Simulation summary

1. SrCaRu₂O₆ in I4̄2m, no. 121, (001)-plane biaxial strain: +1.2%: DFT (PBE) ε⊥ (normal to the (001) plane) -0.871 %
2. 1T-SnSSe: PBE0@PBE calculated Eg^dir 2.664 eV
3. MgNb₂O₆ in P4̄2₁m, no. 113, +0.75% strain applied along the [110] axis: MACE-MPA-0 (machine-learned potential) volume per atom 12.2 Å³/atom; vs expt.: unstrained MgNb2O6 (Pbcn): volume = 11.31 Å³/atom (diffraction)
4. GeSiN2O in Cm, -0.8% biaxial strain in the (100) plane: PET-MAD-S 1.6+D3(BJ) (machine-learned potential) volume per atom 12.4 Å³/atom